Simulation summary

According to GFN1-xTB (tight binding), ZrMo2ReS8 (P3m1) (remark: doubtful: it relaxed to a cell whose proportions differ from the given one's by over 8%) has a density of electronic states g(E) within roughly 0.4 eV on either side of the Fermi level of 0.260 states/eV per atom.
At the MACE-MPA-0+D3(BJ) (machine-learned potential) level, silver tetrachlorogallate (AgGaCl₄) (C2/m, No. 12) shows a G_VRH of 8.15 GPa, a modulus of elasticity (Hill average) of 21.31 GPa and a ν (Hill average) of 0.308.
At the MACE-MPA-0 (machine-learned potential) level, a sheet of AgInI2 (+0.8% uniaxial strain along a shortest lattice vector) shows a strain energy per atom of 0.118 meV atom⁻¹ and a 2D uniaxial stress σ (positive in tension) of 0.088 N/m.
According to PBE+D3, Ag₄Cu₅SbSn₂ (Cm, No. 8) (remark: doubtful: it includes the strain energy of another functional's geometry) has a formation energy per atom of 0.1 eV per atom.
At the PBEsol+SOC level, Yb (P63/mmc) (remark: doubtful) shows a density of electronic states g(E) within roughly 0.2 eV on either side of the Fermi level of 3.660 states/eV per atom.
According to LDA, Mg₄Sb₂Se (P4/mmm, No. 123) (lattice fixed to that of Mg₄As₂Se) has a nearest-neighbor distance averaged over all atoms of 2.652 Å and a mean distance d_avg of the 6 nearest atoms from the Sb site of 2.675 Å.
In the lab, NaI (Fm-3m) shows a volume of 33.90 Å³/atom (diffraction). According to MACE-MPA-0 (machine-learned potential), NaI (Fm-3m) has a volume of 35 Å3/atom.
At the GGA-PBEsol level, B₂HfTa (P4/mmm, No. 123) (lattice fixed to that of HfTaC₂) shows a second-order elastic constant C13 of 120.6 GPa, a second-order elastic constant C33 of 733.1 GPa, a second-order elastic constant C44 of 117.6 GPa, a ν (Hill average) of 0.274, a polycrystalline longitudinal elastic wave velocity vl of 6.319 km s⁻¹ and a transverse acoustic velocity vT in polycrystalline form of 3.524 km s⁻¹.
According to GGA-PBEsol, TaW₂ (I4/mmm, No. 139) has a density of electronic states g(E) within roughly 0.2 eV on either side of the Fermi level of 0.385 states/eV per atom and a ⟨vF⟩ of 8.180 10⁵ m/s.
According to GGA-PBE, HfNb2CN2 (I4mm) (on the lattice of TiNb2CN2) has a density of electronic states g(E) within roughly 0.2 eV on either side of the Fermi level of 0.313 states/eV per atom, a direction-averaged Drude plasma frequency of 7.560 eV, an ωp (basal plane) of 9.046 eV, an orientationally averaged ρλ figure of merit of 7.525 10⁻¹⁶ Ω m² and an in-plane ρλ product of 5.397 10⁻¹⁶ Ω m².
In the lab, AuCu3 (Pm-3m) at ambient pressure shows a volume of 13.08 Å³/atom (diffraction). According to r²SCAN, L12 AuCu₃ (at 12 GPa) has a volume of 12 Å3/atom.
At the GGA-PBE level, InN₄ScY₂ (P2/m, No. 10) ((001) biaxial strain, ε∥ = -2.4%, ε⊥ = 0) shows a harmonic mean of the directional hole effective masses of 0.441 m0.
According to MACE-MPA-0 (machine-learned potential), KZnLaH6 (P3m1) has a formation energy per atom of -0.3 eV per atom.
According to LDA, La₂ScTi (Pmm2, No. 25) has a formation energy per atom of 0.3 eV per atom.
According to EAM (force field), FeNi₂Pt (R3̄m, No. 166) has a volume of 12 Å3/atom.
At the LDA level, MgNiZn (Imma) (at 9 GPa) shows a volume of 13 Å3/atom.